DFT results

[AM05] PbGe in No. 25: density of states within about 0.2 eV of the Fermi level = 0.171 states/eV per atom
[optB88-vdW] Y2S in P63mc: density of states within about 0.2 eV of the Fermi level = 0.849 states/eV per atom
[HSE] Ir2CuPt in Fm-3m: density of states within about 0.2 eV of the Fermi level = 0.945 states/eV per atom, mean Fermi velocity = 2.698 10⁵ m/s
[GGA-PBEsol] Co4ZrTaSi4 in No. 65, -1.6% biaxial strain in the (001) plane: density of states within about 0.2 eV of the Fermi level = 0.470 states/eV per atom, energy relative to the unstrained cell = 9.789 meV/atom, mean in-plane stress, positive in tension = -7.858 GPa
[OFR2] Mo2VSi6 in No. 21, on the lattice of Ti2VSi6: density of states within about 0.2 eV of the Fermi level = 0.322 states/eV per atom
[LDA] TiCuCoAl in No. 216: density of states within about 0.2 eV of the Fermi level = 0.879 states/eV per atom, mean Fermi velocity = 2.464 10⁵ m/s
[HSE] RhZn in No. 221: density of states within about 0.2 eV of the Fermi level = 0.354 states/eV per atom, mean Fermi velocity = 9.531 10⁵ m/s
[HSE] ordered Zr0.25Ti0.75C in No. 139: density of states within about 0.2 eV of the Fermi level = 0.097 states/eV per atom
[SCAN] ScPtCuIn in No. 216: density of states within about 0.2 eV of the Fermi level = 0.451 states/eV per atom, mean Fermi velocity = 6.114 10⁵ m/s
[GGA-PBEsol] TiTaSi4 in No. 22: density of states within about 0.2 eV of the Fermi level = 0.259 states/eV per atom, Drude plasma energy (mean over directions) = 4.297 eV, resistivity times mean free path, ρλ (mean over directions) = 19.65 10⁻¹⁶ Ω m²
[GGA-PBEsol] SrPdGa in P-6m2: density of states within about 0.2 eV of the Fermi level = 0.654 states/eV per atom, shear modulus (Hill average) = 17.26 GPa, Young's modulus (Hill average) = 47.04 GPa, elastic constant C11 = 102.5 GPa, elastic constant C12 = 78.00 GPa, elastic constant C13 = 39.28 GPa
[BEEF-vdW] InGeTe2 in No. 166, -1.5% biaxial strain in the (0001) plane: density of states within about 0.2 eV of the Fermi level = 0.455 states/eV per atom, mean Fermi velocity = 6.684 10⁵ m/s, mean in-plane stress, positive in tension = -0.882 GPa
[r²SCAN] Ti2MoGa2 in No. 12: density of states within about 0.2 eV of the Fermi level = 0.572 states/eV per atom, Drude plasma energy (mean over directions) = 3.078 eV, resistivity times mean free path, ρλ (mean over directions) = 17.73 10⁻¹⁶ Ω m²
[optB88-vdW] antiperovskite Sc3InN in Pm-3m, -3.6% uniaxial strain along [110], other dimensions held: density of states within about 0.2 eV of the Fermi level = 0.464 states/eV per atom, energy relative to the unstrained cell = 17.51 meV/atom, uniaxial stress, positive in tension = -9.027 GPa
[rSCAN] Sn3Ge5 in Cm: density of states within about 0.2 eV of the Fermi level = 0.041 states/eV per atom
[r2SCAN+SOC] TaMoW2 in No. 10: density of states within about 0.2 eV of the Fermi level = 0.355 states/eV per atom, mean Fermi velocity = 7.208 10⁵ m/s
[HSEsol] 3R-NbS2 in No. 160, -0.5% biaxial strain in the (0001) plane: density of states within about 0.2 eV of the Fermi level = 0.718 states/eV per atom, mean Fermi velocity = 2.874 10⁵ m/s
[HSE] LaCu2Ga2 in No. 139: density of states within about 0.2 eV of the Fermi level = 0.422 states/eV per atom
[GGA-PBEsol] W4ZnGeC2 in No. 187: density of states within about 0.2 eV of the Fermi level = 0.442 states/eV per atom, shear modulus (Hill average) = 109.2 GPa, Young's modulus (Hill average) = 283.7 GPa, elastic constant C11 = 362.5 GPa, elastic constant C12 = 130.9 GPa, elastic constant C13 = 198.9 GPa
[LDA+U] Nd3PbN in No. 221: density of states within about 0.2 eV of the Fermi level = 0.584 states/eV per atom, spin polarisation near the Fermi level = 28.79 %, largest spin moment on one atom = 2.949 μB
[vdW-DF] TiPtCuZn in No. 119: density of states within about 0.2 eV of the Fermi level = 0.832 states/eV per atom, mean Fermi velocity = 2.954 10⁵ m/s
[HSE] TiTaNbIr in F-43m, -1% biaxial strain in the (001) plane: density of states within about 0.2 eV of the Fermi level = 0.628 states/eV per atom, mean Fermi velocity = 4.255 10⁵ m/s, energy relative to the unstrained cell = 4.521 meV/atom, mean in-plane stress, positive in tension = -4.292 GPa
[HSE] BaSrCu in I4mm: density of states within about 0.2 eV of the Fermi level = 0.917 states/eV per atom, mean Fermi velocity = 4.010 10⁵ m/s, shear modulus (Hill average) = 9.18 GPa, Young's modulus (Hill average) = 23.04 GPa, elastic constant C11 = 34.90 GPa, elastic constant C12 = 6.56 GPa
[HSE] A15 Ta3Au in Pm-3n, +0.5% uniaxial strain along [001]: density of states within about 0.2 eV of the Fermi level = 1.087 states/eV per atom, energy relative to the unstrained cell = 0.478 meV/atom, uniaxial stress, positive in tension = 1.824 GPa
[r2SCAN+rVV10] CaRh2GeP in No. 107: density of states within about 0.2 eV of the Fermi level = 0.490 states/eV per atom
[HSE] W2Au3Zn in P4/mmm: density of states within about 0.2 eV of the Fermi level = 0.500 states/eV per atom
[LDA+U] Sr2Cr3As2O2 in No. 119, at 12 GPa: density of states within about 0.2 eV of the Fermi level = 0.249 states/eV per atom, spin polarisation near the Fermi level = 0.32 %, largest spin moment on one atom = 3.711 μB; vs observed: Sr2Cr3As2O2 (I4/mmm) at ambient pressure: ordered moment = 2.19 μB (for Cr, 4 K, neutron powder diffraction)
[optB86b-vdW] SrPdCd4 in No. 187: density of states within about 0.2 eV of the Fermi level = 0.525 states/eV per atom
[LDA] TlInS in No. 63, -1.6% biaxial strain in the (001) plane: density of states within about 0.2 eV of the Fermi level = 0.197 states/eV per atom, energy relative to the unstrained cell = 4.526 meV/atom, mean in-plane stress, positive in tension = -1.857 GPa
[HSE12+SOC] HfSnSe2Te2 in No. 12, +2% biaxial strain in the (100) plane, other dimensions held: density of states within about 0.2 eV of the Fermi level = 0.348 states/eV per atom
[LDA] LaYPd2Ga2 in No. 164: density of states within about 0.2 eV of the Fermi level = 0.810 states/eV per atom
[GGA-PBEsol] AlTaGe in P4/nmm, on the lattice of MgTaGe: density of states within about 0.2 eV of the Fermi level = 0.498 states/eV per atom, Drude plasma energy (mean over directions) = 4.817 eV, Drude plasma energy (in the basal plane) = 5.357 eV, Drude plasma energy (along c) = 3.494 eV, resistivity times mean free path, ρλ (mean over directions) = 13.22 10⁻¹⁶ Ω m², resistivity times mean free path, ρλ (in the basal plane) = 11.00 10⁻¹⁶ Ω m²